First-principles data

Q: What does Boltzmann equation in PET-MAD, on a structure that the potential relaxed and DFT didn't give for Mg2Pt3O8 (C2/m) (temperature: 300)?
A: The share of the lattice thermal conductivity that is tunnelling between modes at 300 K by the Boltzmann equation in a learned potential is 0.81 %, the share of the heat-carrying phonons' scattering that is by four-phonon collisions at 300 K by the Boltzmann equation in a learned potential is 3.7 %, the free path beyond which half of the heat is carried at 300 K by the Boltzmann equation in a learned potential is 108.2 nm, the lattice thermal conductivity along a at 300 K by the Boltzmann equation in a learned potential is 9.77 W/(m K), the lattice thermal conductivity along b at 300 K by the Boltzmann equation in a learned potential is 30.13 W/(m K) and the lattice thermal conductivity along c at 300 K by the Boltzmann equation in a learned potential is 37.10 W/(m K).

Q: What does HSE06 give for Ba2LuTaS6 (P21/c)?
A: The calculated least direct gap is 1.83 eV, the density is 5.50 g/cm³ and the energy above competing phases is 37 meV/atom.

Q: What does r2SCAN+rVV10 give for CaO2 (P3121)?
A: The shear modulus is 45 GPa and the Young's modulus is 118 GPa.

Q: What does Boltzmann transport with scattering in proportion to the density of states (r2SCAN's bands fitted to HSE06's, with spin-orbit coupling) give for TlRh5S8 (C2/m) (temperature: 600, bands: hse06, doping: 19)?
A: The Seebeck coefficient with 10¹⁹ electrons per cm³ at 600 K, with scattering in proportion to the density of states is -321 μV/K and the Seebeck coefficient with 10¹⁹ holes per cm³ at 600 K, with scattering in proportion to the density of states is 439 μV/K.

Q: What does r²SCAN give for Ca2LuInSe4 (Cmmm)?
A: The magnetic moment is 0.0 μB per atom.

Q: What does Boltzmann equation in PET-MAD, on a structure that the potential relaxed and DFT didn't give for LiBeP (P4/nmm) (temperature: 300)?
A: The share of the lattice thermal conductivity that is tunnelling between modes at 300 K by the Boltzmann equation in a learned potential is 4.00 %, the share of the heat-carrying phonons' scattering that is by four-phonon collisions at 300 K by the Boltzmann equation in a learned potential is 16.0 %, the free path beyond which half of the heat is carried at 300 K by the Boltzmann equation in a learned potential is 12.8 nm, the lattice thermal conductivity along a at 300 K by the Boltzmann equation in a learned potential is 8.41 W/(m K), the lattice thermal conductivity along b at 300 K by the Boltzmann equation in a learned potential is 8.41 W/(m K) and the lattice thermal conductivity along c at 300 K by the Boltzmann equation in a learned potential is 4.43 W/(m K).

Q: What does HSE06 give for CdTe2 (Pbca)?
A: The calculated least direct gap is 0.99 eV.

Task: estimate the isotropic Eliashberg theory in r2SCAN result for CuSiP2 (I-42d) (spin-orbit: if heavy).
Answer: superconducting temperature by isotropic Eliashberg theory 3.5 K

Q: What does rev-vdW-DF2 give for Sn(NH3)ICl (P-1)?
A: The volume is 19 Å³ per atom.

Q: What does r²SCAN give for LiAuTl (P63/mmc)?
A: The shear modulus is 9 GPa and the Young's modulus is 25 GPa.

Task: estimate the r2SCAN+U result for CaCuO2 (Cmcm).
Answer: bulk modulus 126 GPa
In experiments on CaCuO2 (P4/mmm), the bulk modulus is 96 GPa.

Task: estimate the r2SCAN, of the electrons alone, at long wavelengths result for GeSiAs2 (Pm).
Answer: refractive index 2.254 and birefringence 0.491

Task: estimate the HSE06 result for Rb4Sr28Sn11Bi28 (P23).
Answer: calculated band gap 0.8 eV

Q: What does r2SCAN, of the electrons alone, at long wavelengths give for LiCuO (I41/acd)?
A: The refractive index is 2.296 and the birefringence is 0.041.

Q: What does r²SCAN give for the (221) surface of Zr6InSb (Pm-3)?
A: The work function is 3.6 eV.

Q: What does HSE06 give for AgZn2BO4 (I-42m) (elements: metals)?
A: The energy of the cheapest swap of two unlike atoms is 1.05 eV.

Task: estimate the r²SCAN result for LiLa2Mg3 (R-3m).
Answer: volume 28 Å³ per atom

Q: What does r²SCAN give for the (120) surface of Zr6ON2 (Pnnm)?
A: The work function is 3.8 eV.

Task: estimate the HSE06+D3 result for Si6Sb3As (R3m).
Answer: magnetic moment 0.0 μB per atom

Task: estimate the r²SCAN result for the (001) surface of MgCdS2 (P-4m2).
Answer: surface energy 0.7 J/m²

Task: estimate the r²SCAN result for LaOS (Cmce).
Answer: lattice thermal conductivity in its best direction at 300 K by the Boltzmann equation in r2SCAN 7.05 W/(m K)

Q: What does r2SCAN+rVV10 give for GaAlSi2As2 (P63mc)?
A: The magnetic moment is 0.0 μB per atom.

Q: What does r2SCAN+rVV10 give for γ-P3N5?
A: The magnetic moment is 0.0 μB per atom.

Q: What does r2SCAN+rVV10 give for InAsSe3 (Cm)?
A: The volume is 25 Å³ per atom.